When CsPbBrCl2 (P4/mmm) (-3% biaxial strain in the (100) plane) is calculated with LDA, the volume is 33.5 Å^3/atom. When Ir2Pt3PdSi3 (Amm2) is calculated with BLYP, the volume is 15.8 Å^3/atom. When Ge1 S4 Sb2 (R3m, no. 160) (P = 6 GPa) is calculated with vdW-DF-C09, the volume is 20.7 Å^3/atom. We ran LDA on ordered AlAs0.75Sb0.25 (Cm, no. 8) ((010) in-plane biaxial strain of +3%) and found that its volume is 24.8 Å^3/atom. When Hf1 Pt1 Si1 (Pnma, no. 62) is calculated with SevenNet-l3i5 (machine-learned potential), the volume is 16.3 Å^3/atom. Experiment gives it a volume of 15.91 Å³/atom (diffraction). We ran PBE+U on F4 Fe1 Li1 (P21/c, no. 14) and found that its volume is 11.5 Å^3/atom. When Rh1 Ti1 (P4/nmm, no. 129) is calculated with PBEsol, the volume is 15.0 Å^3/atom. Experimentally, Rh1 Ti1 (P4/mmm) has a volume of 14.60 Å³/atom (diffraction). We ran PBEsol on Ba2 S4 Zr1 (I4/mmm, no. 139) ((001) in-plane biaxial strain of -1%) and found that its volume is 26.8 Å^3/atom. We ran PBE on C2 Ge2 Si3 Ta1 (Pm, no. 6) (+1.6% uniaxial deformation along [100]) and found that its volume is 14.8 Å^3/atom. We ran MACE-MPA-0 (machine-learned potential) on ordered Na0.5Li0.5MnS2 (Pm, no. 6) and found that its volume is 21.9 Å^3/atom. We ran PET-OMAD-S (machine-learned potential) on In1 O3 Sc1 (C2/m, no. 12) and found that its volume is 12.6 Å^3/atom. When Bi3 Ca2 Mg4 Sb1 (P3m1, no. 156) is calculated with PET-OMAD-S (machine-learned potential), the volume is 29.0 Å^3/atom. We ran PBEsol on ordered Si2.5Ge0.5P4 (Pm, no. 6) and found that its volume is 19.9 Å^3/atom. We ran PET-OMat-S (machine-learned potential) on Fe2 Pb1 (P63/mmc, no. 194) and found that its volume is 16.3 Å^3/atom. We ran PBEsol on GaAlNP (Cm) and found that its volume is 15.0 Å^3/atom. When Ge1 Nb3 Sn1 V3 (Pmm2, no. 25) (-1.6% uniaxial deformation along [010]) is calculated with PET-OMat-S (machine-learned potential), the volume is 16.4 Å^3/atom. When MnZnSb2O7 (C2) (-0.8% uniaxial strain along [010]) is calculated with r2SCAN, the volume is 14.2 Å^3/atom. We ran PET-OMAD-S (machine-learned potential) on C1 N3 Nb3 V1 (Pmm2, no. 25) (+1% uniaxial deformation along [010]) and found that its volume is 10.3 Å^3/atom. We ran CHGNet 0.3.0+D3(BJ) (machine-learned potential) on strontium hafnate (SrHfO3) (P4/mbm, no. 127) and found that its volume is 13.7 Å^3/atom. When N3 Nb2 Zr2 (I4/mmm, no. 139) (+2.4% uniaxial deformation along [110]) is calculated with PBE, the volume is 13.0 Å^3/atom. When ordered W0.75Mo0.25S3 (P4, no. 75) is calculated with r2SCAN, the volume is 25.2 Å^3/atom. We ran PET-OMat-S (machine-learned potential) on Hg1 N1 P1 Si1 (P3m1, no. 156) (+0.75% uniaxial deformation along [11-20]) and found that its volume is 17.8 Å^3/atom. We ran MACE-MPA-0 (machine-learned potential) on Bi1 Na1 O2 (C2/c, no. 15) (+0.75% uniaxial deformation along [001]) and found that its volume is 16.0 Å^3/atom. Experiment gives unstrained Bi1 Na1 O2 (C2/c) a volume of 15.60 Å³/atom (diffraction). When Ni2MnTl (Fm-3m) is calculated with PBE, the volume is 14.4 Å^3/atom. When ordered Mg0.25Zn0.75O (Amm2, no. 38) is calculated with rigid-ion Morse (force field), the volume is 12.3 Å^3/atom. We ran MACE-MPA-0 (machine-learned potential) on NbTi2MoC4 (Cmm2) and found that its volume is 10.9 Å^3/atom. We ran optB88-vdW on Hf3CN2 (C2/m) and found that its volume is 11.8 Å^3/atom. We ran PBE+D3(BJ) on IGZO (InGaZnO4) (R3m, no. 160) and found that its volume is 12.1 Å^3/atom. We ran PBE on rock-salt germanium telluride and found that its volume is 27.0 Å^3/atom. As measured, GeTe (Fm-3m) has a volume of 27.16 Å³/atom (diffraction). We ran PBE+D3(BJ) on PbMg2I6 (R3m) (-1.6% uniaxial strain along [0001]) and found that its volume is 35.6 Å^3/atom. We ran LDA on Ge2 Sc2 Te5 (P-3m1, no. 164) and found that its volume is 27.1 Å^3/atom. When HfGe2 (Cmcm) is calculated with PBEsol, the volume is 17.5 Å^3/atom. Measurements on it find a volume of 18.03 Å³/atom (diffraction).